PET-MAD-S 1.6+D3(BJ) (machine-learned potential) predicts that gallium(III) antimonide-I has a volume of 28.4 Å³ per atom.

HSE06 predicts that tetragonal Al₆PAs₅ (space group P4̄m2, #115) (at 3 GPa) has a theoretical smallest direct gap of 2.056 eV.

HSE06 gives cubic AlPd₂Cu (space group Fm3̄m, #225) (remark: without LO-TO splitting) a top optical phonon of 257 cm⁻¹.

LAK predicts that Cd2SeO (space group P-4m2) (remark: doubtful: the cell and its end members may not have kept one structure) has an energy of mixing from CdSe and CdO in the F-43m structure of 104.9 meV/atom.

PET-MAD-S 1.6 (machine-learned potential) gives monoclinic La₂C₂N₄ClF (space group Pm, #6) a bulk modulus of 75 GPa.

MS-B86bl predicts that V3Ir5 (space group Amm2) (remark: doubtful: it includes the strain energy of another functional's geometry) has an energy of formation of -0.54 eV per atom.

optB88-vdW predicts that monoclinic Ni₉Cu₂Ag (space group C2/m, #12) has a net moment of 0.39 μB per atom.

PBEsol gives La2YFe3Si6 (space group C2/m) a density of states within about 0.4 eV of the Fermi level of 0.738 states/eV per atom.

r2SCAN predicts that KLiCu2Br4 (space group I222) has a lattice constant a of 6.786 Å, a lattice constant b of 7.833 Å, a density of 3.673 g/cm³ and a mean distance to the nearest neighbour of 2.457 Å.

PBEsol gives orthorhombic Au₄AgSn₃ (space group Pmm2, #25) (-1% uniaxial strain along [001]) a lowest optical phonon at the zone centre (negative if imaginary) of 24.63 cm⁻¹.

PET-OMAD-S (machine-learned potential) gives Nb5Si (space group Cmmm) a volume of 16.8 Å³ per atom.

PET-OMat-S (machine-learned potential) predicts that PtTe5 (space group P2/m) has a volume of 30.2 Å³ per atom.

r2SCAN gives tetragonal In₃PAs₂ (space group I4/mmm, #139) a volume of 22.3 Å³ per atom.

HSE06 predicts that trigonal MgZn₂O₃ (space group P3m1, #156) has a theoretical band gap of 2.98 eV. Experimentally, MgZn2O3 (alloy, P63mc) has a band gap of 3.99 eV (film, optical transmission).

r2SCAN predicts that Ga2AlAs3 (space group P3m1) (at 4 GPa) has a volume of 21.7 Å³ per atom.

PBEsol predicts that orthorhombic TaNb₃Mo₄ (space group Pmmm, #47) has a bulk modulus of 237 GPa.

TASK predicts that rhombohedral Pb₄CdS₅ (space group R3̄m, #166) (on the lattice of Pb4CdSe5) has a theoretical band gap of 1.86 eV.

MACE-MPA-0 (machine-learned potential) predicts that alpha-silver gallate (space group R3̄m, #166) has a volume of 12.6 Å³ per atom. In the lab, AgGaO2 (Pna21) shows a volume of 13.59 Å³/atom (293 K, diffraction).

HSE06 predicts that hexagonal La₂YScO₆ (space group P6̄m2, #187) has a theoretical band gap of 3.03 eV.

HSE06 gives Mg2In2O5 (space group R3m) a theoretical band gap of 2.89 eV.

SevenNet-0 (machine-learned potential) gives ZrZn5Ga (space group P4/mmm) (remark: doubtful: it relaxed to a cell whose proportions differ from the given one's by over 8%; without LO-TO splitting) a top optical phonon of 196 cm⁻¹.

r2SCAN gives tetragonal CsMg₄P₂As (space group P4/mmm, #123) an energy of formation of -0.81 eV per atom.

rVV10 predicts that orthorhombic scandium sesquiselenide (Sc₂Se₃) (space group Pnma, #62) has a lowest optical phonon at the zone centre (negative if imaginary) of 55.70 cm⁻¹.

r²SCAN+D3(BJ)-ATM gives monoclinic Ca₃Nb₂O₈ (space group C2/m, #12) (remark: doubtful: it includes the strain energy of another functional's geometry) an energy of formation of -3.19 eV per atom.